DFT results

crystal & symmetry & system & theory & remark & result & measured \\
\hline
monoclinic HfO$_2$ & P2$_1$/c, No. 14 & C-La pair (C$_{O}$–La$_{Hf}$) & HSE & the host may rearrange around C_O–La_Hf(+5); C_O–La_Hf(+5) may not be converged; the host may rearrange around C_O(+6); C_O(+6) may not be converged; the host may rearrange around La_Hf(+2) & E$_b$ (Fermi level at the host's own trapped hole's level, positive if bound) 1.07 eV & - \\
tetragonal Al$_2$MoO$_6$ & P4$_2$/mnm, No. 136 & Si substitutional on Al (Si$_{Al}$) & r²SCAN with HSE06 band edges & further charges may be stable & (+1/0) thermodynamic transition level above the valence band edge 1.51 eV; (+1/0) thermodynamic transition level below the conduction band edge 0.70 eV & - \\
rhombohedral Sc$_4$S & R$\bar{3}$m, No. 166 & (0001)-oriented surface, Sc-terminated, with Sc and S beneath & r²SCAN & - & work function 3.59 eV & - \\
orthorhombic CuScHfSe$_4$ & Imma, No. 74 & N substitutional on Se (N$_{Se}$), Wyckoff position 8h (0, 0.01, 0.25), at the chemical potential limit most favourable to the defect & r²SCAN with HSE06 band edges & - & defect formation energy at mid-gap 1.18 eV & - \\
tetragonal Ca$_4$In$_2$N & I4$_1$/amd, No. 141 & neutral Ca vacancy (V$_{Ca}$), 8e site (0, 0.25, 0.79), under Ca-rich conditions & r²SCAN & - & ΔE$_f$ 2.37 eV & - \\
monoclinic SrAl$_2$O$_4$ & P2$_1$, No. 4 & (001)-oriented surface, Sr-terminated, with O beneath, from the bulk band edges & r²SCAN & - & EA 0.41 eV & - \\
hexagonal ThRhGa & P$\bar{6}$2m, No. 189 & (10$\bar{1}$0)-oriented surface, Th-terminated, with Rh beneath & r²SCAN & - & work function 2.87 eV & - \\
ε-Bi$_2$O$_3$ & Pccn, No. 56 & (110)-oriented surface, BiO-terminated, with BiO and 2 O beneath, from the bulk band edges & HSE & - & valence band maximum below the vacuum level 5.69 eV & - \\
orthorhombic Hf$_2$AlSi$_2$ & Immm, No. 71 & (011)-oriented surface, Al-terminated, with HfSi beneath and, on the other side, HfSi-terminated, with HfSi beneath & r²SCAN & - & average surface formation energy 1.62 J m⁻²; average isotropic surface stress (positive = tensile) 2.1 N/m & - \\
Bi4FeS7 & C2/m & - & r²SCAN & - & mean atomic volume 24.5 Å³/atom & volume 24.51 Å³/atom (293 K, diffraction) \\
orthorhombic SbP$_5$O$_{14}$ & Pnma, No. 62 & Li interstitial (Li$_{i}$) & r²SCAN with HSE06 band edges & further charges may be stable & (+1/0) thermodynamic transition level above the valence band edge 5.05 eV; (+1/0) thermodynamic transition level below the conduction band edge 1.27 eV & - \\
triclinic NaAu(CN$_3$S$_2$)$_2$·3H$_2$O & P$\bar{1}$, No. 2 & (100)-oriented surface, terminated by HO (out of NSHO$_2$), with 2 H (out of N$_2$H$_2$), 2 N (out of N$_2$H$_2$), NSO (out of NSHO$_2$) and N beneath & r²SCAN+rVV10 & - & shift of the outer O atoms toward the vacuum, relative to the slab midplane -0.66 Å; shift of the outer H atoms toward the vacuum, relative to the slab midplane -0.93 Å & - \\
4H-SiC & - & vacancy-assisted diffusion of substitutional Ge on Si sites, net charge 0, unpaired electrons: 2 & RPA+ on HSE06's orbitals & The program warned of gap_may_close and lost_moment; this method missed its lab check & activation energy for migration at least along [2 1 0] 5.25 eV & - \\
orthorhombic Ba$_4$InIrO$_8$ & Cmmm, No. 65 & (010)-oriented surface, O-terminated, with Ba$_2$O beneath & r²SCAN & - & surface energy per unit area 0.51 J m⁻² & - \\
monoclinic SnSbSe$_3$ & P2$_1$/m, No. 11 & (101)-oriented surface, SnSe-terminated, with Se beneath & r²SCAN+rVV10 & - & shift of the outer Se atoms toward the vacuum, relative to the slab midplane -0.11 Å; shift of the outer Sn atoms toward the vacuum, relative to the slab midplane 0.13 Å & - \\
Bi2TeS2 & R3m & - & r²SCAN+rVV10 & - & area-normalized exfoliation energy 19.8 meV Å⁻²; E$_{exfol}$/atom 59 meV per atom; ΔV$_{vac}$ across the monolayer 0.87 eV; layer thickness between outermost atomic planes 6.82 Å & - \\
monoclinic Mg$_2$ZnS$_3$ & Cc, No. 9 & S on the Zn site (S$_{Zn}$) & r²SCAN with HSE06 band edges & - & unpaired electron number in the q = +2 state 0.00; unpaired electron number in the q = +1 state 1; unpaired electron number in the q = 0 state 0.00; unpaired electron number in the q = -1 state 1; unpaired electron number in the q = -2 state 0.00 & - \\
tetragonal YCr$_2$Si$_2$ & I4/mmm, No. 139 & (101)-oriented surface, Y-terminated, with Cr beneath & r²SCAN & - & work function 2.67 eV & - \\
tetragonal CaIrSi$_3$ & I4mm, No. 107 & (100)-oriented surface, CaIrSi$_3$-terminated, with CaIrSi$_3$ beneath & r²SCAN & - & work function 4.09 eV & - \\
monoclinic Sr$_3$CoRuO$_6$ & C2/c, No. 15 & (001)-oriented surface, O-terminated, with SrCo beneath, from the bulk band edges & r²SCAN+U & - & valence band maximum below the vacuum level 3.26 eV & - \\
LaCuTeS & P21/c & Cu on La's site, in the growth that favours it most & r²SCAN with HSE06 band edges & further charges may be stable & E$_{form}$ at the VBM (q = -1) 2.05 eV; E$_{form}$ at the VBM (q = -2) 2.12 eV & - \\
α-quartz GeO$_2$ & P3$_1$21, No. 152 & H-H pair (H$_{i}$–H$_{i}$) & PBE0 & - & E$_b$ (H$_{i}^{+1}$ + H$_{i}^{+1}$ ⇌ (H$_{i}$–H$_{i}$)$^{+2}$, positive if bound) -0.61 eV & - \\
tetragonal GdNi$_4$P$_2$ & P4$_2$/mnm, No. 136 & (110)-oriented surface, terminated by 2 Ni, with 2 Ni and P beneath & r²SCAN & - & work function 4.51 eV & - \\
triclinic BaP$_8$ & P$\bar{1}$, No. 2 & Se substitutional on P (Se$_{P}$), lattice site 2i, frac. coords [0.1, 0.38, 0.67] & r²SCAN with HSE06 band edges & - & unpaired electron number in the q = +1 state 0.00; unpaired electron number in the q = 0 state 1; unpaired electron number in the q = -1 state 0.00 & - \\
thortveitite (Sc$_2$Si$_2$O$_7$) & C2/m, No. 12 & neutral O vacancy (V$_{O}$), Wyckoff position 2c at (0, 0, 0.5), O-rich limit & r²SCAN & - & ΔE$_f$ 5.58 eV & - \\
orthorhombic Co$_3$V$_2$O$_8$ & Cmc2$_1$, No. 36 & - & r²SCAN+U & - & hull distance 0.0 meV per atom; theoretical density 4.69 g/cm3 & Co3V2O8 (orthorhombic, Cmce): density 4.7 g/cm³ \\
zinc-blende BN & - & Co interstitial migration, singly positive, unpaired electrons: 2 & CCSD(T) embedded in RPA+ & this method missed its lab check & barrier to long-range migration in 3D 1.56 eV & - \\
PbSb2Te4 & R-3m & (0001) surface, ending in Te over Sb, from the bulk band edges & r²SCAN+rVV10 & - & EA 4.33 eV & - \\
trigonal Pu$_3$TeBr$_7$ & P3m1, No. 156 & - & HSE & - & calculated band gap energy E$_g$ of the free-standing monolayer 2.76 eV & - \\
La$_{0.25}$Y$_{0.75}$CoO$_3$ & Pnma, No. 62 & random solid solution & r²SCAN+U & - & heat of formation -2.55 eV atom⁻¹ & - \\
tetragonal LaCuSb$_2$ & P4/nmm, No. 129 & (100)-oriented surface, LaCuSb$_2$-terminated, with LaCuSb$_2$ beneath & r²SCAN+rVV10 & - & surface energy per unit area 1.05 J m⁻² & - \\
tetragonal NiPt$_2$ & I4/mmm, No. 139 & (101)-oriented surface, terminated by a half layer of Ni, with Pt beneath & r²SCAN & - & direction-averaged surface stress (tensile positive) 2.0 N/m & - \\